Compound	Space group	System	Method	Remark	Result	measured
Cs3PdO2	P42/mnm	-	DFT (r2SCAN)	-	crystallographic density Dx 5.13 g/cm^3; E_hull (compound itself excluded from the hull) 10 meV per atom; cohesive energy of the solid 2.97 eV per atom	-
Pa3C4	I-43d, no. 220	-	DFT (r2SCAN)	-	magnetization M 0.00 μ_B/atom	-
ScTi4Al15	I4/m, no. 87	-	DFT (r2SCAN)	-	shear modulus G 91.5 GPa; E-modulus 215 GPa	-
aluminum telluride	P-1, no. 2	-	a learned potential, on a structure that the potential relaxed and DFT didn't	-	volume after relaxation with a machine-learning interatomic potential instead of DFT 31.11 Å³/atom; E_f (MLIP energy and geometry, not DFT-relaxed) -0.512 eV per atom; MLP-predicted formation energy with respect to competing phases for a structure relaxed by the MLP only, without DFT 55 meV per atom	Al2Te3 (phase not stated): formation enthalpy -78 kcal/mol, or -0.676 eV/atom (298 K, combustion microbomb calorimetry)
Y2NiS5	P2_1/m, no. 11	-	r²SCAN+rVV10	-	crystallographic density Dx 4.30 g/cm^3; cohesive energy of the solid 5.12 eV per atom	-
LiMgSc5V2N8	P3m1	double counting: fixed, bands: r2scan, kelvin: 600	r²SCAN+DMFT at 600 K with a fixed double counting, paramagnetic	-	energy gap from paramagnetic DMFT 0.0 eV; largest long-time local moment (z component, paramagnetic DMFT) 0.69 μB; highest DMFT-calculated instantaneous local moment along the quantization axis 1.86 μB	-
Mg3MoN4	P2_1/m, no. 11	-	DFT (r2SCAN)	-	V/N 12.2 Å³/atom	-
Lu4FeCo3C4	P-4m2, no. 115	double counting: fixed, bands: r2scan, kelvin: 600	r²SCAN+DMFT at 600 K with a fixed double counting, paramagnetic	-	energy gap from paramagnetic DMFT 0.0 eV; largest long-time local moment (z component, paramagnetic DMFT) 1.01 μB; highest DMFT-calculated instantaneous local moment along the quantization axis 1.94 μB	-
TaPd2Ge3	Pnma, no. 62	-	DFT (r2SCAN)	-	magnetization M 0.00 μ_B/atom	-
AgNbSiS4	Pnma, no. 62	-	r²SCAN+rVV10	-	formation energy from the elements -0.75 eV per atom	-
LiYVO4	Cmcm, no. 63	-	hybrid DFT (HSE06)	-	calculated band-gap energy 2.99 eV	-
Si2O3F2	R-3m, no. 166	(0001) surface	DFT (r2SCAN)	-	ionization energy 9.00 eV	-
NiPd3Cu2	Cmmm, no. 65	-	DFT-PBEsol	-	compression modulus 191 GPa	-
PdTiO4	I-4m2, no. 119	-	r²SCANh	-	calculated band-gap energy 0.72 eV	-
ZnHfMoO6	Pnc2, no. 30	-	DFT (r2SCAN)	-	crystallographic density Dx 7.07 g/cm^3; E_hull (compound itself excluded from the hull) 86 meV per atom; cohesive energy of the solid 5.89 eV per atom	-
magnesium thioaluminate	Pc, no. 7	-	r²SCANh	-	V/N 22.2 Å³/atom	MgAl2S4 (Pnma): volume 19.10 Å³/atom (diffraction)
V2ZnSi3	C2	-	DFT (r2SCAN)	-	crystallographic density Dx 5.43 g/cm^3; E_hull (compound itself excluded from the hull) 61 meV per atom; cohesive energy of the solid 4.49 eV per atom; density of states at the Fermi energy 0.51 per eV per atom	-
iron(II) oxide	Ama2, no. 40	-	r²SCAN+U	-	formation energy from the elements -1.40 eV per atom	FeO (Fm-3m): formation enthalpy -272 kJ/mol
CoI2O8	Ama2, no. 40	-	r²SCAN+U	the magnetic order is undecided	maximum local magnetic moment 0.90 μB; magnetisation μ0M 0.08 T; FM stabilisation energy against the most favourable competing order 0.0 meV per magnetic atom	-
La3ScGe3	R3c, no. 161	-	DFT (r2SCAN)	-	magnetization M 0.00 μ_B/atom	-
Ni3TiTe5	P6_3mc, no. 186	-	r²SCAN+rVV10	the magnetic order is undecided	magnetization M 0.00 μ_B/atom	-
Pd2CuHg	P4/mmm, no. 123	(102) surface	DFT (r2SCAN)	-	surface energy σ 1.23 J m⁻²	-
PdVSe4	R-3m	-	DFT (r2SCAN)	the magnetic order is undecided	maximum local magnetic moment 1.37 μB; magnetisation μ0M 0.10 T; magnitude of the spin polarization at the Fermi level 38 %; FM stabilisation energy against the most favourable competing order 0.0 meV per magnetic atom	-
AgScMoO5	Cmce, no. 64	-	DFT (r2SCAN)	-	magnetization M 0.00 μ_B/atom	-
Y2Sc2ZrP3	P21/m	-	DFT (r2SCAN)	-	crystallographic density Dx 4.64 g/cm^3; E_hull (compound itself excluded from the hull) 74 meV per atom; cohesive energy of the solid 5.33 eV per atom; density of states at the Fermi energy 0.58 per eV per atom	-
LuAu2CrS4	C2/c, no. 15	-	DFT (r2SCAN)	-	maximum local magnetic moment 2.79 μB; magnetisation μ0M 0.00 T; FM stabilisation energy against the most favourable competing order -2.5 meV per magnetic atom	-
norbergite-type Al3BO6	-	-	DFT (r2SCAN)	-	V/N 8.3 Å³/atom	-
HfCO4	P-1	-	r²SCAN+rVV10	-	crystallographic density Dx 5.42 g/cm^3; E_hull (compound itself excluded from the hull) 59 meV per atom; cohesive energy of the solid 6.86 eV per atom	-
Fe5N	Pmma, no. 51	-	DFT (r2SCAN)	-	V/N 11.0 Å³/atom	-
Cd5MnO4(OH)7F2	P3m1	-	derived from G₀W₀@HSE06	-	G0W0 correction to the HSE06 band gap 2.04 eV	-
IrSiO4	C2, no. 5	-	DFT (r2SCAN)	-	formation energy from the elements -1.91 eV per atom	-
Ag6O(SeO3)2	R-3m, no. 166	-	DD-r²SCANH with spin-orbit coupling	-	calculated band-gap energy 3.10 eV	-